At the GLLB-SC level, AgSTeY in Pmm2 (under biaxial strain of +2% in the (001) plane) shows a theoretical band gap of 1.03 eV. According to PBE+U, Li5EuIn in Pnma has a volume of 22.6 Å³ per atom. At the PBEsol level, BaSnO2 in P4mm shows a hole mass (harmonic mean over directions) of 0.957 m_e. According to PBE, Pt has a volume of 15.6 Å³ per atom. In the lab, it shows a volume of 15.09 Å³/atom (diffraction). According to PBE, cubic HfO3Pb in Pm-3m (at 4 GPa) has a volume of 14.0 Å³ per atom. Experiment gives HfO3Pb (Pbam) at ambient pressure a volume of 13.97 Å³/atom (diffraction). According to LDA, ordered Ta0.25Nb0.75Co2 in P-4m2 has an energy of formation of -0.27 eV per atom. At the PBEsol level, AuInSb2 in P3m1 (in the unit cell of InGaSb2) shows a density of states within about 0.2 eV of the Fermi level of 0.813 states/eV per atom. At the LAK level, MoTa2W2 in I4mm (under biaxial strain of +3% in the (001) plane) shows a density of states within about 0.2 eV of the Fermi level of 0.554 states/eV per atom. According to GFN1-xTB (tight binding), ordered Si0.5Ge0.5 in P21/m (under biaxial strain of +2.4% in the (001) plane) has an energy relative to the unstrained cell of 11.96 meV/atom and a mean in-plane stress, positive in tension of 3.334 GPa. At the LDA level, Cs2AuInBr6 in Fm-3m shows a theoretical band gap of 0.00 eV. According to PBEsol, GaInSc2Se6 in P-3m1 has a theoretical band gap of 0.00 eV. According to PBE, Li2NbO6Ta in P4/m has a volume of 11.6 Å³ per atom. According to PBEsol, MgSc2PbO6 in Imm2 has a mean electron mass of 0.37 electron masses. At the r2SCAN level, LiRh in P-6m2 (remark: doubtful) shows a mean Fermi velocity of 3.611 10⁵ m/s. According to PBEsol, MgO6OsSr2 in Fm-3m ([110], [001] shear strain component = +4.5%) has a density of states within about 0.2 eV of the Fermi level of 0.430 states/eV per atom, a spin polarisation near the Fermi level of 46.16 %, a largest spin moment on one atom of 1.095 μB, an energy relative to the unstrained cell of 6.071 meV/atom and a shear stress of 3.545 GPa. According to PBEsol, VNbO4 in Cmmm (-1% uniaxial strain along [100]) has a density of states within about 0.2 eV of the Fermi level of 0.601 states/eV per atom, a spin polarisation near the Fermi level of 84.04 %, a largest spin moment on one atom of 1.500 μB, an energy relative to the unstrained cell of 1.830 meV/atom and a uniaxial stress, positive in tension of -4.599 GPa. According to rev-vdW-DF2, GeO in Cmc21 (at 1 GPa) has a longest distance from O to its first shell of neighbours of 1.998 Å and a change in volume of -3.538 %. According to PBE, Mn4SeTe3 in P4mm (-0.5% biaxial strain in the (001) plane) has a largest spin moment on one atom of 3.572 μB. At the PBEsol level, MgCdSn2O6 in Pmn21 shows an energy of formation of -1.81 eV per atom. According to PW91, Sr2ZrRuO6 in I4/m has a net moment of 0.20 μB per atom. At the MACE-MPA-0 (machine-learned potential) level, Li3Mn3O8Sb in C2/m (remark: without LO-TO splitting) shows a top optical phonon of 607 cm⁻¹. At the PET-OMat-S+D3(BJ) (machine-learned potential) level, β-N4Si3 in P63/m ((0001) plane strained biaxially by +1.5%, remaining dimensions unchanged) shows an energy relative to the unstrained cell of 8.368 meV/atom and a mean in-plane stress, positive in tension of 8.351 GPa. According to PBEsol, delafossite CoO2Pt (under uniaxial strain of -4.5% in the [11-20] direction, other dimensions fixed) (remark: doubtful) has an energy relative to the unstrained cell of 27.91 meV/atom. According to r2SCAN, B4CoPd3 in Pm has a theoretical band gap of 0.00 eV.